- monoclinic Li2 O3 Pb1 (space group No. 12): DFT-r2SCAN ΔEf -1.57 eV/atom
- Li2MgSnSe4 (space group I-42m): r2SCAN+rVV10 shear elastic modulus 15 GPa, E 39 GPa
- monoclinic C25 Sc6 V24 (space group No. 12): DFT-r2SCAN bulk modulus B0 218 GPa
- tetragonal TlTcO₄: r2SCAN+rVV10 mean atomic volume 17.2 A^3/atom
- tetragonal Ba3 Cu2 O5 Sc2 Te2 (space group No. 139): DFT-HSE06 calculated lowest direct bandgap 2.31 eV, calculated E_gap with SO coupling 2.08 eV, D_calc 6.13 g cm⁻³, energy relative to competing phases -5 meV per atom
- trigonal Cu1 Ir1 Li1 Zn3 (space group No. 156): DFT-r2SCAN mean atomic volume 13.1 A^3/atom
- La8Cr3TiRu4O24 (space group P-1): DFT-r2SCAN ΔEf -2.84 eV/atom
- Ta5O11Cl2 (space group Amm2): r2SCAN+D4 ΔEf -2.86 eV/atom
- δ′-NbN (space group No. 194), treated as non-magnetic: DFT-r2SCAN mean atomic volume 10.7 A^3/atom; vs measured: NbN (P63/mmc): volume 10.55 Å³/atom (diffraction)
- orthorhombic Pb2 S4 Ti1(111) surface (space group No. 55): r2SCAN+rVV10 (remark: perhaps lowered by a distortion) surface energy σ 0.36 J m-2
- tetragonal Co1 Ni3 Si8(112) surface (space group No. 139), treated as non-magnetic: DFT-r2SCAN surface energy σ 1.30 J m-2
- tetragonal Au3 Cu1 In2 Zr2 (space group No. 115): DFT-HSE06 calculated band gap Eg 0.00 eV